Computed values

hexagonal Fe3Sn, spins ferromagnetic | PBEsol | density of states N(E) averaged over approximately EF ± 0.2 eV: 0.658 states/eV per atom | near-EF spin polarization: -1.19 % | largest on-site spin moment: 2.291 μB; vs experiment: Fe3Sn (P63/mmc): ordered moment 2.27 μB (single crystal, for Fe, 2 K, SQUID saturation magnetisation per Fe)
B2 AuCd | r2SCAN | density of states N(E) averaged over approximately EF ± 0.2 eV: 0.236 states/eV per atom | mean Fermi speed: 15.82 10⁵ m/s
bcc Ni | RPBE | density of states N(E) averaged over approximately EF ± 0.2 eV: 1.495 states/eV per atom | mean Fermi speed: 2.911 10⁵ m/s | near-EF spin polarization: -67.15 % | largest on-site spin moment: 0.560 μB; vs experiment: Ni (Fm-3m): ordered moment 0.6 μB (for Ni, reduced to saturation at 0 K)
lanthanum silicide (La3Si2) [No. 127], -1.6% biaxial strain in the (001) plane | r2SCAN | density of states N(E) averaged over approximately EF ± 0.2 eV: 0.993 states/eV per atom | elastic strain energy: 6.105 meV/atom | mean biaxial stress (tension positive): -2.142 GPa
SbVSe4 [No. 187], +3% biaxial strain in the (11-20) plane | PBE+D3(BJ) | density of states N(E) averaged over approximately EF ± 0.2 eV: 0.387 states/eV per atom | near-EF spin polarization: -10.91 % | largest on-site spin moment: 0.999 μB | elastic strain energy: 8.911 meV/atom | mean biaxial stress (tension positive): 2.039 GPa
delta2-MoN, +6.75% shear strain between [1-100] and [11-20] | PBE | density of states N(E) averaged over approximately EF ± 0.2 eV: 0.488 states/eV per atom | mean Fermi speed: 6.773 10⁵ m/s
intermetallic PtPd2 [No. 164], on the lattice of PtNi2 | LDA | density of states N(E) averaged over approximately EF ± 0.2 eV: 1.409 states/eV per atom | mean Fermi speed: 4.079 10⁵ m/s
tantalum niobium carbide (Ta2Nb3C5) [No. 166], +0.5% biaxial strain in the (0001) plane | LDA | density of states N(E) averaged over approximately EF ± 0.2 eV: 0.377 states/eV per atom
tungsten nitride (WN) [No. 186] | r2SCAN | density of states N(E) averaged over approximately EF ± 0.2 eV: 0.657 states/eV per atom | mean Fermi speed: 4.097 10⁵ m/s | polycrystalline shear modulus in the Voigt-Reuss-Hill approximation: 68.18 GPa | polycrystalline Young's modulus (Hill): 191.0 GPa | C11: 362.1 GPa | C12: 272.7 GPa; vs experiment: WN (phase not stated): Young's modulus 390 GPa (single crystal)
alpha-Ta | PBEsol | density of states N(E) averaged over approximately EF ± 0.2 eV: 1.294 states/eV per atom | mean Fermi speed: 6.195 10⁵ m/s
eta2-AlCu [No. 12], +2.4% uniaxial strain along [001] | LDA | density of states N(E) averaged over approximately EF ± 0.2 eV: 0.202 states/eV per atom | elastic strain energy: 3.915 meV/atom | uniaxial stress (tension positive): 3.981 GPa
nickel tin antimonide (Ni3Sn2Sb2) [No. 12] | LDA | density of states N(E) averaged over approximately EF ± 0.2 eV: 0.421 states/eV per atom
intermetallic Pd2Au [No. 63], at 2 GPa | PBE | density of states N(E) averaged over approximately EF ± 0.2 eV: 1.216 states/eV per atom
NiAs-type NiTe [No. 194] | PW91 | density of states N(E) averaged over approximately EF ± 0.2 eV: 0.590 states/eV per atom | mean Fermi speed: 5.000 10⁵ m/s
TaNbP2 [P-6m2] | vdW-DF2 | density of states N(E) averaged over approximately EF ± 0.2 eV: 0.213 states/eV per atom
GaSn2N [P63/mmc] | LAK (remark: doubtful: the k-mesh, or the interpolation on it, may be too coarse) | density of states N(E) averaged over approximately EF ± 0.2 eV: 0.349 states/eV per atom
magnesium silver phosphide (MgAg5P) [No. 123] | LAK | density of states N(E) averaged over approximately EF ± 0.2 eV: 0.285 states/eV per atom
RuCo2TiSi4 [R-3m] | BLYP | density of states N(E) averaged over approximately EF ± 0.2 eV: 0.461 states/eV per atom
ZrNb2N3 [I4/mmm] | PBE | density of states N(E) averaged over approximately EF ± 0.2 eV: 0.430 states/eV per atom
Nb2CSb [No. 194], on the lattice of Nb2CAs | r2SCAN | density of states N(E) averaged over approximately EF ± 0.2 eV: 0.340 states/eV per atom
copper silver gallium silicide (Cu2Ag4GaSi) [No. 166] | PBE | density of states N(E) averaged over approximately EF ± 0.2 eV: 0.282 states/eV per atom
intermetallic NiCuAl [No. 107] | SCAN | density of states N(E) averaged over approximately EF ± 0.2 eV: 0.435 states/eV per atom | mean Fermi speed: 6.682 10⁵ m/s
siderite (FeCO3) [No. 167] | PBEsol | density of states N(E) averaged over approximately EF ± 0.2 eV: 0.923 states/eV per atom | near-EF spin polarization: -100 % | largest on-site spin moment: 3.579 μB; vs experiment: ordered moment 5 μB (calcite type, for Fe, neutron diffraction)
manganese iron silicide (Mn3FeSi4) [No. 146], +1.5% shear strain between [0001] and [11-20] | PBE | density of states N(E) averaged over approximately EF ± 0.2 eV: 0.996 states/eV per atom